Calculated properties

Calculations on TaWMo2Se8 (space group Imm2, orthorhombic) with r²SCAN+D3(BJ) yield an average DOS within approximately ±0.4 eV of the Fermi level of 0.246 states/eV per atom.
With optB88-vdW, we obtain for HfTi3Sn2 (space group P-6m2) an average DOS within approximately ±0.4 eV of the Fermi level of 0.928 states/eV per atom.
With DFT-HSE06, we obtain for GdInS2 (space group R-3m, rhombohedral) a magnetization M of 1.75 μB per atom.
With DFT-HSE06, we obtain for BaEuAg2Cu2Ge4 (space group C222, orthorhombic) (remark: doubtful: it includes the strain energy of another functional's geometry) an E_f of -0.31 eV per atom.
Calculations on C8H10 (space group P2_1/c, monoclinic) (at 4 GPa) with DFT (LDA) yield a theoretical band gap of 3.87 eV.
With DFT-HSE06, we obtain for Nb2VMo (space group P4/mmm) (remark: without LO-TO splitting) a highest-frequency Γ mode without LO–TO splitting of 264 1/cm.
With DD-r²SCANH, we obtain for MgCdSSe (space group R3m) (+1.5% uniaxial strain along [0001], other dimensions held) a theoretical band gap of 2.81 eV.
Calculations on CrCo7 (space group P-6m2, hexagonal) with DFT-r2SCAN (remark: doubtful) yield an average DOS within approximately ±0.2 eV of the Fermi level of 0.763 states/eV per atom, an electron spin polarization in an energy window around E_F of -62.73 %, a Voigt–Reuss–Hill shear modulus of 87.72 GPa, an isotropic Young's modulus in the Voigt–Reuss–Hill (VRH) scheme of 208.8 GPa, a single-crystal elastic constant C11 of 336.4 GPa and a single-crystal elastic constant C12 of 198.8 GPa.
With DFT-PBEsol, we obtain for CoCu2 (space group P-3m1) (-3% biaxial strain in the (0001) plane) a cell volume per atom of 10.6 Å³ per atom.
With DFT-r2SCAN, we obtain for B5N4Sb (space group Imm2) (on the lattice of B5N4As) an average nearest-neighbor distance ⟨d_NN⟩ of 1.599 Å and a Sb-site bond length averaged over the 4 nearest neighbours of 2.106 Å.
With HSE06+D3(BJ), we obtain for WV2SnS8 (space group P2/m, monoclinic) (remark: doubtful: the cell isn't fully relaxed) an E_f of -0.80 eV per atom.
With GAM, we obtain for zinc tungstate (ZnWO4) (space group P2/c, monoclinic) (+1% biaxial strain in the (010) plane) (remark: doubtful) a harmonic average of the effective mass of holes over crystal directions of 2.165 m0.
Calculations on YMnFeGe2 (space group I-4m2) with DFT-PBEsol yield an average DOS within approximately ±0.2 eV of the Fermi level of 0.498 states/eV per atom, an electron spin polarization in an energy window around E_F of -17.39 %, a largest atomic spin magnetic moment of 2.331 μB, a magnetocrystalline anisotropy K per atom (K > 0 for an easy axis) of 0.092 meV/atom, a uniaxial magnetocrystalline anisotropy constant K_u (positive for easy axis) of 0.930 MJ/m³ and an orbital moment m_orb of the most strongly magnetic element of 0.024 μB.
With EAM (force field), we obtain for Fe5Pt4Ni (space group P4/mmm, tetragonal) (-1.5% uniaxial strain along [001]) a strain energy of 0.307 meV/atom and a uniaxial stress σ (positive in tension) of -0.447 GPa.
Calculations on Ga4P3N (space group Pm-3m, cubic) with GFN1-xTB (tight binding) yield a compression modulus of 85 GPa.
Calculations on Zr2Pt2GaBi (space group I-42d) with DFT-PBEsol yield an E_f of -0.88 eV per atom.
With DFT-PBEsol, we obtain for V7Ru (space group I4/mmm, tetragonal) a cell volume per atom of 12.9 Å³ per atom.
Calculations on ordered Ge0.125Si0.875 (space group Cm, monoclinic) (-0.8% biaxial strain in the (010) plane) with DFT (LDA) yield a theoretical lowest direct bandgap of 0.792 eV.
With PET-OMAD-S (machine-learned potential), we obtain for dimanganese boride (Mn2B) (space group I4/mcm, tetragonal) (at 4 GPa) a cell volume per atom of 8.4 Å³ per atom. Experiment gives Mn2B (I4/mcm) at ambient pressure a volume of 9.29 Å³/atom (diffraction).
Calculations on Ca3Y (space group Cmmm) (at 2 GPa) with PET-MAD-S 1.6 (machine-learned potential) yield a cell volume per atom of 36.7 Å³ per atom.
Calculations on Mg3Cd3S4Se2 (space group P3m1, trigonal) with DFT-HSE06 yield a theoretical lowest direct bandgap of 2.359 eV and a harmonic average of the effective mass of holes over crystal directions of 0.519 m0.
Calculations on TaCoNi2 (space group P4/mmm, tetragonal) with DFT-PBEsol yield a single-crystal elastic constant C13 of 183.2 GPa, a single-crystal elastic constant C33 of 393.6 GPa, a single-crystal elastic constant C44 of 150.9 GPa, a Poisson's ratio (Voigt–Reuss–Hill average) of 0.285, a speed of sound (longitudinal, polycrystalline) of 5.809 km/s and a transverse acoustic velocity v_T in polycrystalline form of 3.183 km/s.
Calculations on NaLiZnTe2 (space group P3m1, trigonal) with TASK yield a theoretical lowest direct bandgap of 2.219 eV.
Calculations on LuGa2Al2 (space group I4/mmm) with WC yield a theoretical band gap of 0.00 eV.
With r²SCAN+D3(BJ), we obtain for CdSbO2F (space group P21/m) (-2% uniaxial strain along [010]) an electron effective mass m* of 1.00 m0.
Calculations on Nb3B4 (space group Immm, orthorhombic) (-1% biaxial strain in the (100) plane) with DFT-r2SCAN yield a cell volume per atom of 10.3 Å³ per atom. As measured, unstrained Nb3B4 (Immm) has a volume of 10.97 Å³/atom (diffraction).
Calculations on Ag2Cr2SnS6 (space group C2, monoclinic) with PBEsol+DMFT yield a long-time d-shell moment in the paramagnet (maximum over sites) of 3.112 μB and a largest unscreened (instantaneous) d-shell local moment of 3.324 μB.
With MACE-MPA-0 (machine-learned potential), we obtain for NiAgRh3 (space group Cm, monoclinic) a compression modulus of 186 GPa.
With WC, we obtain for BaHfSe3 (space group Amm2, orthorhombic) (remark: doubtful: it includes the strain energy of another functional's geometry) an E_f of -1.69 eV per atom.
With TPSS, we obtain for Rb4RuO4 (space group C2/m, monoclinic) a largest atomic spin magnetic moment of 1.257 μB.
With OFR2, we obtain for Co8NiAg (space group P3m1, trigonal) an average DOS within approximately ±0.2 eV of the Fermi level of 0.731 states/eV per atom, an electron spin polarization in an energy window around E_F of -59.45 % and a largest atomic spin magnetic moment of 1.738 μB.
With HSE06+D3, we obtain for C6H6N2O4S (space group Cc, monoclinic) (at 4.5 GPa) a lattice constant a of 7.101 Å, a unit cell dimension b of 13.77 Å, a c of 6.708 Å, a crystallographic density D_x of 2.051 g/cm³, an average nearest-neighbor distance ⟨d_NN⟩ of 1.177 Å and a minimum first-shell distance around C of 1.076 Å.